A sheet of tetradymite-type Sb2SeTe2 (1-layer) was studied in HSEsol, where its calculated Eg^dir equals 1.229 eV. As measured, bulk Sb2SeTe2 (R-3m) has a band gap of 0.34 eV (296 K, optical transmission).
O-site N (site 5 of 5) in silica (space group C2, #5) (4.17% N doping) was studied in HSE06@PBE, where its calculated largest eigenvalue gap in the neighborhood of the Fermi level equals 3.742 eV, its calculated energy separation between the highest filled and lowest empty states equals 2.723 eV, its M_tot per cell equals 1 Bohr magnetons and its largest atomic spin magnetic moment equals 0.283 Bohr magnetons. In experiments on undoped SiO2 (phase not stated), the band gap is 9.0 eV (300 K).
In-site Sb (site 2 of 2) in indium gallium nitride (InGa2N3) (space group P3m1, #156) (1-in-6 replacement) was studied in PBEsol (remark: doubtful), where its substitution energy equals 1.6 eV.
Within LDA, tantalum pentoxide (space group Cmmm, #65) (remark: doubtful: it includes the strain energy of another functional's geometry) is found to have a formation enthalpy of -3.2 eV/atom. Experimentally, Ta2O5 (phase not stated) has a formation enthalpy of -2089.2 kJ/mol.
Within PBE+D3(BJ), Hf3S5Se (space group Cm) is found to have a directional harmonic mean hole mass ⟨1/mh*⟩⁻¹ of 0.409 m0.
The (001) surface of delta′-Ti2N (space group I41/amd) (6.6 Å film) was studied in PBEsol, where its E_surf equals 2.1 J/m^2.
Al5GaP2As4 (space group Cm) was studied in HSE06@PBE, where its calculated bandgap equals 2.1 eV.
Within PBEsol, an intermetallic OsRuAl4(100) slab (space group C2/m, #12) (film thickness 12.5 Å) is found to have an E_surf of 2.0 J/m^2.
a Mg2SSe(11-20) slab (space group R3m, #160) (film thickness 6.2 Å) was studied in r2SCAN, where its calculated bandgap equals 3.3 eV.
Within LDA, the (010) surface of Cd3ZnS2Se2 (space group Cm) (6.3 Å film) is found to have a CBM depth below vacuum of 4.3 eV.
Within PBE, sodium silver chloride (Na3Ag2Cl5) (space group R-3m, #166) is found to have an atomic volume of 23 A^3/atom.
Within PBEsol, a (0001) film of nickel (around 12 Å in thickness) is found to have a magnetization M of 0.6 Bohr magnetons per atom.
The (100) surface plane of hafnium nickel germanide (HfNiGe2) (space group Pmn2_1, #31) (film thickness 5.8 Å) was studied in PBEsol, where its E_surf equals 1.5 J/m^2.
Within PBEsol, vanadium nickel silicide (VNiSi) (space group F-43m, #216) is found to have a c11 of 268.9 GPa, a c12 of 141.3 GPa and a c44 of 92.66 GPa.
A neutral Ta vacancy in TaMoTe4 (space group P-6m2) (24-atom cell) was studied in r2SCAN+rVV10, where its DOS near EF (about ±0.4 eV) equals 0.261 states/eV per atom.
Within LDA, a sheet of thallium(I) oxide (space group R-3m, #166) (4-layer) is found to have a cleavage energy of 0.3 J/m^2.
Within LDA, 4H-cadmium iodide (space group P6_3mc, #186) is found to have a directional harmonic mean hole mass ⟨1/mh*⟩⁻¹ of 0.917 m0.
Ga substituting for Al in V3Al (space group Pm-3n) (25% Ga) was studied in PBEsol, where its largest atomic spin magnetic moment equals 0.121 Bohr magnetons.
C2La2Li6SSe (space group Cm, #8) was studied in PET-MAD-S 1.6+D3(BJ) (machine-learned potential), where its formation enthalpy equals -0.8 eV/atom.
Within PBE, antifluorite potassium hexachlororhenate (space group Fm-3m, #225) (remark: not the ground state) is found to have a formation enthalpy of -1.3 eV/atom. Experiment gives it a formation enthalpy of -1333 kJ/mol.
Within r2SCAN, a neutral missing Ti atom in zirconium titanium nitride (Zr2TiN3) (space group I4/mmm, #139) (30 atoms/cell) is found to have a DOS near EF (about ±0.4 eV) of 0.266 states/eV per atom.
antimony sulfoiodide (space group P2_1/m, #11) was studied in PBEsol, where its atomic volume equals 32 A^3/atom. As measured, SbSI (Pnma) has a volume of 29.49 Å³/atom (diffraction).
The (110) surface of fluorite-type CoSi2 (space group Fm-3m) (3.8 Å film) was studied in PBEsol, where its DOS near EF (about ±0.2 eV) equals 0.612 states/eV per atom.
Within PBEsol, an intermetallic Ta2RuCo(110) slab (space group P4/mmm, #123) (film thickness 6.4 Å) (remark: not the ground state) is found to have an electron work function of 4.6 eV.
A sheet of indium monoselenide (space group R3m, #160) (1-layer) was studied in LDA, where its calculated Eg^dir equals 1.610 eV. As measured, bulk InSe (rhombohedral, R3m) has a smallest direct gap of 1.35 eV.
Within SevenNet-l3i5 (machine-learned potential), a neutral missing Sn atom in BrInPSn (space group R3m, #160) (28-atom cell, chemical potentials of the pure elements) is found to have a defect formation enthalpy ΔHf of 0.3 eV.
AsO4Ta (space group Pnna, #52) was studied in MACE-MPA-0 (machine-learned potential), where its formation enthalpy equals -2.3 eV/atom.
Within PBEsol, a neutral Pb vacancy (site 4 of 5) in Pb5SnS4Se2 (space group P1) (36-atom cell, from the pure elements) (remark: doubtful) is found to have a defect formation enthalpy ΔHf of 1.6 eV.
Within LAK, a neutral Si vacancy (site 1 of 2) in Ge7Si3 (space group Cm) (30-atom cell, Ge-rich) (remark: doubtful: it includes the strain energy of another functional's geometry) is found to have a defect formation enthalpy ΔHf of 3.2 eV.
C-site As (next to 1 Si) in C2HfSi (space group P3m1, #156) (1-in-16 replacement) was studied in r2SCAN, where its M_tot per cell equals 0.998 Bohr magnetons and its largest atomic spin magnetic moment equals 0.147 Bohr magnetons.
Within PBEsol, a neutral H interstitial defect in θ-tantalum nitride (space group P-6m2, #187) (supercell size: 36 atoms, chemical potential limit: N-rich) is found to have a defect formation enthalpy ΔHf of 1.0 eV.
Within PBEsol, the (001) surface plane of titanium tantalum silicide (TiTaSi4) (space group P2/c, #13) (film thickness 8.3 Å) is found to have an electron work function of 4.3 eV.